Zr3SnO8 (Fmm2, No. 42) was studied in an optimally tuned hybrid with spin-orbit coupling, where its calculated band gap E_g equals 5.54 eV.

Tb(SH)S (P21/m, No. 11) was studied in r²SCAN (remark: 4f levels left out), where its calculated band gap E_g equals 2.44 eV.

Within optB86b-vdW, ScInTe3 (R3m, No. 160) is found to have a calculated band gap E_g of 0.49 eV.

pyrite-type ZnSe2 (Pa-3, No. 205) was studied in HSE, where its calculated band gap E_g equals 1.66 eV.

BaZr2O5 (C2/m) was studied in HSE, where its calculated band gap E_g equals 4.66 eV.

Within HSE, CaZr5O11 (Cmcm, No. 63) is found to have a calculated band gap E_g of 5.46 eV.

Within HSE, Ho3GaS6 (Cmc21) (remark: 4f levels left out) is found to have a calculated band gap E_g of 3.04 eV. In the lab, Ho3GaS6 (Cmc21) shows a band gap of 3.03 eV (powder, optical absorption edge).

Within DD-r2SCANH with spin-orbit coupling, Cu2CdSiSe3S (Cm) is found to have a calculated band gap E_g of 1.75 eV.

Within r2SCANh, Mg3Sn2O7 (Cmc21, No. 36) is found to have a calculated band gap E_g of 4.24 eV.

Within HSE, La3AuO (Pnma, No. 62) is found to have a calculated band gap E_g of 0.00 eV.

Ca3AgHf3F20 (P63/m) was studied in r2SCAN0, where its calculated band gap E_g equals 4.30 eV.

Within HSE, Zn2SiTe4 (I-42m) is found to have a calculated band gap E_g of 2.04 eV.

Ti3GeO8 (Cmmm) was studied in DD-r2SCANH with spin-orbit coupling, where its calculated band gap E_g equals 3.39 eV.

Ag3Cu3P2S8 (P1, No. 1) was studied in HSE, where its calculated band gap E_g equals 2.37 eV. Experimentally, Ag1.5Cu1.5PS4 (alloy, Pmn21) has a band gap of 2.37 eV (diffuse reflectance).

Li2SrSiTe4 (I-42m, No. 121) was studied in HSE, where its calculated band gap E_g equals 1.32 eV.

ZnGaPS (R3m, No. 160) was studied in HSE, where its calculated band gap E_g equals 2.78 eV.

LiSr3RuO6 (R-3c, No. 167) was studied in HSE, where its calculated band gap E_g equals 2.93 eV.

InSbS4 (P2/m, No. 10) was studied in HSE, where its calculated band gap E_g equals 0.98 eV.

Within HSE, Mg3WO6 (R-3) is found to have a calculated band gap E_g of 4.92 eV.

Sr3Ga4O9 (Cmm2, No. 35) was studied in r2SCAN0, where its calculated band gap E_g equals 5.39 eV.

Within r2SCAN+rVV10, N3H (Cc, No. 9) is found to have a calculated band gap E_g of 4.36 eV.

Within r2SCAN+rVV10, Li2TeCl6 (P-31m) is found to have a calculated band gap E_g of 2.91 eV.

Within r2SCANh, CaTi2SnO6 (Amm2, No. 38) is found to have a calculated band gap E_g of 2.70 eV.

Within r²SCAN, Sc2SiSe (R-3m, No. 166) is found to have a calculated band gap E_g of 0.00 eV.